| formula | symmetry | case | functional | remark | result | observed |
|---|---|---|---|---|---|---|
| MoPd4 | No. 166 | - | HSE03 | - | density of states within about 0.2 eV of the Fermi energy 0.929 states/eV per atom | - |
| Ti2TaRu4Al | No. 160 | neutral titanium antisite on the aluminum site (TiAl), periodic cell with 32 atoms | HSE06 | - | density of states within about 0.4 eV of the Fermi energy 0.117 states/eV per atom | - |
| La3Ir4P4 | No. 71 | - | r2SCAN | - | length of lattice vector a 4.106 angstrom; unit-cell parameter b 4.114 angstrom; lattice constant c 24.38 angstrom | - |
| LaRhGa6 | No. 123 | neutral gallium-site vacancy (VGa) (5-fold site), supercell size: 32 atoms, reference: pure elements | HSE06 | doubtful: it includes the strain energy of another functional's geometry | defect formation energy 1.1 eV | - |
| ditin trisulfide | - | neutral sulfur-site vacancy (VS) (4-fold site) in a sheet, periodic cell with 30 atoms | r2SCAN | - | electron affinity 4.7 eV | - |
| La3AgSnS7 | No. 173 | arsenic dopant on a sulfur site (AsS) (site 3 of 3), 1 out of 28 | DD-PBE0 | - | calculated largest energy gap near the Fermi level 1.430 eV; calculated gap between the highest occupied and lowest unoccupied levels 1.057 eV; total spin moment per cell 1 μ_B; largest atomic spin magnetic moment 0.359 μ_B | - |
| CaFeNiSi2(100) surface | No. 119 | d_slab = 9.7 Å | PBEsol | - | density of states within about 0.2 eV of the Fermi energy 0.686 states/eV per atom; spin polarization near the Fermi level -5.87 %; largest atomic spin magnetic moment 1.816 μ_B | - |
| TiPtAl2 | No. 123 | - | mTASK | - | calculated band-gap energy 0.0 eV | - |
| HfTiBr5I | Cm | - | r²SCAN+D3(BJ) | - | theoretical density 4.857 g/cm³; mean nearest-neighbour (NN) spacing 2.654 angstrom; Ti–neighbour distance averaged over the 7 closest atoms 2.764 angstrom; Hf–neighbour distance averaged over the 7 closest atoms 2.739 angstrom | - |
| Ti4C2AsSe | P-6m2 | neutral Ti vacancy (site 1 of 2), 32-atom cell | v2-sregTM | - | density of states within about 0.4 eV of the Fermi energy 0.471 states/eV per atom | - |
| Co2PtNi6 | No. 12 | - | PET-OMat-S (machine-learned potential) | - | G_Hill 91.07 GPa; Hill Young's modulus EH 235.8 GPa; Poisson's ratio (Voigt–Reuss–Hill average) 0.294; longitudinal sound speed in the polycrystalline material 5.390 km/s; transverse sound velocity vt of the polycrystalline aggregate 2.909 km/s; Debye characteristic temperature from elastic data 429.5 K | - |
| Ni4ZnO8 | No. 166 | - | PBEsol+DMFT | not the ground state | maximum long-time d-shell magnetic moment in the paramagnetic phase 1.798 μ_B; largest unscreened (instantaneous) d-shell local moment 1.859 μ_B | - |
| Ta2PdAl3 | P63/mmc | neutral Al-on-Pd antisite, 36-atom cell, from the pure elements | PBEsol | - | defect formation energy 1.6 eV | - |
| MgZnO2(001) surface | No. 141 | d_slab = 8.5 Å | PBEsol | - | calculated Eg (direct) 2.772 eV | MgZnO2 (alloy, P63mc): band gap = 4.5 eV (film) |
| Sr3Pd3Si | No. 2 | neutral palladium-site vacancy (VPd) (next to 2 Pd), periodic cell with 28 atoms | r2SCAN | - | average nearest-neighbor outward relaxation at the defect site 0.078 angstrom; max. displacement of host atoms 0.164 angstrom | - |
| V8Au(100) surface | No. 139 | d_slab = 4.4 Å | r2SCAN | - | mean nearest-neighbour (NN) spacing 2.441 angstrom; film thickness measured between the outermost atomic centers 2.921 angstrom; minimum interatomic distance 2.368 angstrom | - |
| WMoPtAl9 | No. 149 | zinc dopant on an aluminum site (ZnAl) (site 4 of 4), 1 out of 27 | BEEF-vdW | - | density of states within about 0.4 eV of the Fermi energy 0.464 states/eV per atom | - |
| InGa5Te3Se3 | - | neutral tellurium antisite on the gallium site (TeGa) (site 5 of 5) in a sheet, periodic cell with 36 atoms | LDA | doubtful | work function Φ 4.6 eV | - |
| HfTiTa2Si2 | Fmm2 | - | SG4 | - | volume per atom 17 A^3/atom | - |
| ZrSn2S6 | No. 162 | - | r²SCAN+rVV10 | - | calculated largest energy gap near the Fermi level 0.840 eV; calculated gap between the highest occupied and lowest unoccupied levels 0.840 eV | - |
| Ac3O4I | No. 123 | selenium dopant on an iodine site (SeI), 1 out of 4 | PBEsol | - | substitution energy 2.2 eV | - |
| SbTe | No. 164 | rhenium dopant on an antimony site (ReSb) (site 2 of 3), 1 out of 18 | PBEsol | doubtful | total spin moment per cell 0.049 μ_B; largest atomic spin magnetic moment 0.016 μ_B | - |
| Li10Ga2SeS7 | No. 2 | middle dopant–dopant configuration | HSE06 | - | calculated largest energy gap near the Fermi level 3.806 eV; calculated gap between the highest occupied and lowest unoccupied levels 3.806 eV; pair interaction energy (negative = attractive) -0.009 eV | - |
| Ti3Ru | No. 63 | - | PBEsol+DMFT | - | calculated band-gap energy 0.0 eV | - |